Calculated properties

Compound, Space group, Case, Theory, Remark, Result, experiment
Ga3AgCr5, P63/mcm, -, DFT-PBE, -, largest spin moment on one atom 2.800 μB, -
FePr2BaS5, I4/mcm, -, DFT-PBE, -, volume 23.6 Å³/atom, -
ZrTaSi2, R-3m, biaxially strained by -2% in the (0001) plane, DFT-PBEsol, -, lowest optical phonon at the zone centre (negative if imaginary) 139.1 cm⁻¹, -
MgO, Fm-3m, +2% biaxial strain in the (001) plane, GW (G0W0 from PBE), -, theoretical band gap 6.84 eV, "unstrained MgO (Fm-3m): band gap 7.7 eV (direct, optical)"
GeZrO4, P21/m, uniaxial [010] strain of +2%, rigid-ion Morse (force field), doubtful: it relaxed to a cell whose proportions differ from the given one's by over 8%, "energy relative to the unstrained cell 3.560 meV/atom; uniaxial stress, positive in tension 4.689 GPa", -
Ca4PSbO, I4mm, biaxially strained by -0.8% in the (001) plane, HSE06@PBE, -, theoretical smallest direct gap 2.158 eV, -
AlBN2, P-4m2, strained +2.4% in shear between [100] and [001], GW (G0W0 from PBE), -, theoretical band gap 4.50 eV, -
WHfSe4, P3m1, -, rev-vdW-DF2, -, energy of formation -0.75 eV/atom, -
AlGaIn2Sb4, Pmm2, -, DFT (LDA), -, volume 30.9 Å³/atom, -
Ru2Ba3O7, I4/mmm, -, DFT (r2SCAN), -, net moment 0.36 μB/atom, -
CSi4, R-3m, -, DFT-PBE, -, volume 16.2 Å³/atom, -
germanium, -, -, Tersoff (force field), -, bulk modulus 76 GPa, bulk modulus 77 GPa (diamond cubic)
TiZrBa2O6, P4/mmm, uniaxial [110] strain of -1.6%, DFT (r2SCAN), -, volume 13.8 Å³/atom, -
Sn2Si3C2Ge3, R3m, -, SevenNet-l3i5 (machine-learned potential), doubtful: it relaxed to a cell whose proportions differ from the given one's by over 8%, elastic constant C44 15.65 GPa, -
NiPd2AuSi4, Pm, -, DFT-PBEsol, -, volume 14.4 Å³/atom, -
MgHgTe2, R3m, -, DFT-PBEsol, -, theoretical smallest direct gap 0.251 eV, -